DFT results

## Fe2P2O7 (space group C2/m)
MACE-MPA-0 (machine-learned potential) results
remark: doubtful: it relaxed to a cell whose proportions differ from the given one's by over 8%
volume per atom: 11.5 Å³ per atom
measured: Fe2P2O7 (P21/c): volume = 10.37 Å³/atom (296 K, diffraction)

## Ba$_{3}$O$_{4}$Pt (space group I4/mmm), V$_{\mathrm{Pt}}^{0}$, 32-atom host supercell, chemical potentials taken from the elemental phases
MACE-MPA-0 (machine-learned potential) results
formation enthalpy: 0.04 eV

## Au4In4Sn3Sb (space group P1), neutral Sb-on-In antisite (next to 4 Au, 3 In and 3 Sn), 36-atom cell, from the pure elements
r2SCAN meta-GGA results
formation enthalpy: 0.74 eV

## NbWCN (space group Cm), neutral O interstitial, 24-atom cell
rMS-RPBEl results
DOS near E$_{F}$ (about ±0.4 eV): 0.202 states/eV per atom

## Ga$_{3}$Mn (space group Fmmm)
SevenNet-0 (machine-learned potential) results
volume per atom: 15.4 Å³ per atom

## MoNb (space group Fd$\bar{3}$m)
HSE06 hybrid DFT results
calculated electronic band gap: 0.00 eV

## LaSn, (001)-oriented film, thickness: approx. 13 Å
HSEsol results
work function: 3.22 eV

## In$_{3}$LaSc$_{2}$ (space group P4/mmm), Mn$_{\mathrm{Sc}}$, sublattice concentration 1/8
r2SCAN meta-GGA results
DOS near E$_{F}$ (about ±0.4 eV): 0.639 states/eV per atom
degree of spin polarisation around E$_{F}$: 6.89 %
net spin magnetisation per cell: 5.52 μ_B
largest local magnetic moment (spin contribution): 4.229 μ_B